Computed values

TaNaN$_2$ in R$\bar{3}$m, #166 by DFT-HSE06 -> computed lowest direct bandgap 2.92 eV, computed band-gap energy (incl. SOC) 2.18 eV
Al2SbAs in Pmn21 by HSEsol -> computed lowest direct bandgap 1.31 eV, computed band-gap energy (incl. SOC) 1.22 eV, mass per unit volume 4.08 g/cm^3, energy above the convex hull of competing phases 37 meV atom⁻¹
CuYSe$_2$ in P3m1, #156 by DFT-r2SCAN -> computed lowest direct bandgap 1.78 eV
NaDyO2 in R-3m by DFT-HSE06 (remark: 4f levels left out) -> computed lowest direct bandgap 5.96 eV
TaLi$_3$O$_4$ in Pmn2$_1$, #31 by DFT-HSE06 -> computed lowest direct bandgap 7.24 eV [experiment: TaLi3O4 (alloy, Fm-3m): smallest direct gap = 4.95 eV (diffuse reflectance)]
SrB$_2$O$_3$F$_2$ in P2$_1$, #4 by DFT-HSE06 -> computed lowest direct bandgap 9.67 eV, computed band-gap energy (incl. SOC) 9.13 eV
WBSe$_3$ in R3m, #160 by HSE06+D3 -> computed lowest direct bandgap 2.27 eV, computed band-gap energy (incl. SOC) 1.42 eV, mass per unit volume 8.17 g/cm^3, energy above the convex hull of competing phases 11 meV atom⁻¹
HfAl4C4 in P-3m1 by DFT-HSE06 -> computed lowest direct bandgap 1.35 eV, computed band-gap energy (incl. SOC) 0.45 eV
perovskite GaDyO$_3$ by DFT-HSE06 (remark: 4f levels left out) -> computed lowest direct bandgap 5.74 eV, computed band-gap energy (incl. SOC) 5.72 eV
V$_2$TeO$_8$ in P$\bar{3}$, #147 by r2SCAN+U+rVV10 -> computed lowest direct bandgap 2.82 eV
In6S7 in P21/m by DFT-HSE06 -> computed lowest direct bandgap 0.92 eV, mass per unit volume 4.96 g/cm^3, energy above the convex hull of competing phases 39 meV atom⁻¹ [experiment: band gap = 0.64 eV (single crystal, electrical conductivity and Hall coefficient against temperature)]
ε-Bi2O3 in Pccn by DFT-HSE06 -> computed lowest direct bandgap 3.28 eV [experiment: Bi2O3 (β, tetragonal, P-421c): band gap = 2.58 eV]
BSe in C2/m, #12 by DFT-HSE06 -> computed lowest direct bandgap 3.10 eV, computed band-gap energy (incl. SOC) 3.00 eV
Mn3Nb8O16 in P-1 by DFT-r2SCAN -> computed lowest direct bandgap 0.89 eV
Mn$_7$CoLa$_3$Ca$_4$O$_{24}$ in R3, #146 by DFT-HSE06 -> computed lowest direct bandgap 2.32 eV, mass per unit volume 5.59 g/cm^3, energy above the convex hull of competing phases 85 meV atom⁻¹
Ge$_2$TeSe in P6$_3$mc, #186 by DFT-HSE06 -> computed lowest direct bandgap 1.00 eV, computed band-gap energy (incl. SOC) 0.37 eV
Ba2HfS5 in P2 by DFT-HSE06 -> computed lowest direct bandgap 1.10 eV
KBa5Po(BO3)3 in P63mc by DFT-HSE06 -> computed lowest direct bandgap 3.32 eV, computed band-gap energy (incl. SOC) 2.69 eV, mass per unit volume 4.89 g/cm^3, energy above the convex hull of competing phases 29 meV atom⁻¹
LaCs$_3$H$_6$ in Fm$\bar{3}$m, #225 by DFT-HSE06 -> computed lowest direct bandgap 3.10 eV, computed band-gap energy (incl. SOC) 3.02 eV, mass per unit volume 3.15 g/cm^3, energy above the convex hull of competing phases 148 meV atom⁻¹
YCs$_3$F$_6$ in Ia$\bar{3}$, #206 by DFT-HSE06 -> computed lowest direct bandgap 7.18 eV
PtBa$_4$Se$_3$ in Pm$\bar{3}$m, #221 by DFT-HSE06 -> computed lowest direct bandgap 2.58 eV
Ta2FeRu3Al2 in P-4m2 by DFT-HSE06 -> computed lowest direct bandgap 0.77 eV, computed band-gap energy (incl. SOC) 0.73 eV
AlF$_3$ in Fd$\bar{3}$m, #227 by DFT-HSE06 -> computed lowest direct bandgap 10.78 eV [experiment: AlF3 (R-3c): band gap = 11.0 eV (approximate value)]
Li10Ni9Ta4O24 in P1 by DFT-HSE06 -> computed lowest direct bandgap 5.17 eV